Computed values

Formula	Symmetry	measured	Method	Formation energy from the elements [eV per atom]
Pb3Zr5	P6_3/mcm	formation enthalpy -404 kJ/mol (give or take 0.032, by direct synthesis calorimetry)	PBE	-0.3